According to r2SCAN+D3(BJ), the Br<sub>S</sub> defect (next to 3 Ti) in MoTiS<sub>2</sub>Se<sub>2</sub> [No. 156] (1 of 8 replaced) has a unit cell dimension a of 3.317 Å, a lattice constant c of 12.66 Å, an average distance from the dopant site to its 3 nearest neighbors of 2.636 Å and a relative change in volume per atom of 1.499 %.
At the r²SCAN level, the Zn<sub>Ag</sub> defect (next to 12 Ag) in Ag<sub>4</sub>Pt [No. 166] (1 of 28 replaced) shows a unit cell dimension a of 2.843 Å, a lattice constant c of 35.52 Å, an average distance from the dopant site to its 12 nearest neighbors of 2.847 Å and a relative change in volume per atom of -0.504 %.
According to r²SCAN, the Se<sub>O</sub> defect in 3R-cuprous aluminate (1 of 14 replaced) has a unit cell dimension a of 2.904 Å, a lattice constant c of 17.11 Å, an average distance from the dopant site to its 4 nearest neighbors of 2.410 Å and a relative change in volume per atom of 5.125 %.
According to GGA-PBEsol, Ni<sub>5</sub>PdFe<sub>4</sub> [No. 47] has a unit cell dimension a of 2.525 Å, a b of 3.492 Å, a lattice constant c of 12.72 Å, a ρ of 9.228 g/cm3, an average nearest-neighbor distance of 2.467 Å and an average bond length from Fe to its 12 closest atoms of 2.497 Å.
At the r²SCAN level, Cr<sub>8</sub>N [No. 136] shows a unit cell dimension a of 8.280 Å, a lattice constant c of 2.838 Å, a ρ of 7.341 g/cm3, an average nearest-neighbor distance of 2.097 Å and a minimum nearest-neighbour distance of 1.861 Å.
At the GGA-PBEsol level, Cd substituting for Ge in Fe3Ge [Pm-3m] (1 in 8) shows a unit cell dimension a of 3.605 Å, an average distance from the dopant site to its 12 nearest neighbors of 2.596 Å and a relative change in volume per atom of 1.815 %.
According to r²SCAN, the Pd<sub>Ag</sub> defect (site 3 of 3) in CuAg<sub>2</sub> [No. 12] (1 of 24 replaced) has a unit cell dimension a of 4.075 Å, a b of 4.045 Å, a lattice constant c of 16.80 Å, an average distance from the dopant site to its 12 nearest neighbors of 2.876 Å and a relative change in volume per atom of -0.579 %.
At the r²SCAN level, AuNiY [No. 14] shows a unit cell dimension a of 6.093 Å, a b of 5.310 Å, a lattice constant c of 7.438 Å, a ρ of 10.23 g/cm3, an average nearest-neighbor distance of 2.573 Å and a lattice angle β of the conventional cell of 111.6 °.
According to r²SCAN, ThLi<sub>2</sub>As<sub>2</sub> [No. 164] has a unit cell dimension a of 4.307 Å and a lattice constant c of 6.971 Å.
Experimentally, PbRb2O3 (Pnma) has a = 5.98, b = 10.8, c = 7.49 Å (diffraction, on the paper's own axes) and a density of 5.84 g/cm³ (single crystal, X-ray density, X-ray diffraction). At the HSE level, PbRb<sub>2</sub>O<sub>3</sub> [No. 62] shows a unit cell dimension a of 6.044 Å, a b of 10.97 Å, a lattice constant c of 7.414 Å, a ρ of 5.758 g/cm3, an average nearest-neighbor distance of 2.334 Å and a minimum nearest-neighbour distance of 2.019 Å.
According to r2SCAN+D3(BJ), the Bi<sub>S</sub> defect (site 2 of 3) in VMoS<sub>3</sub>Se [No. 25] (1 of 12 replaced) has a unit cell dimension a of 3.195 Å, a b of 12.50 Å, a lattice constant c of 5.538 Å, an average distance from the dopant site to its 3 nearest neighbors of 2.968 Å and a relative change in volume per atom of 2.000 %.
According to r²SCAN, Ge substituting for Si (8-fold site) in ScRh3Si7 [R-3c] (1 in 28) has a unit cell dimension a of 7.535 Å, a lattice constant c of 19.66 Å, an average distance from the dopant site to its 8 nearest neighbors of 2.618 Å and a relative change in volume per atom of 0.410 %.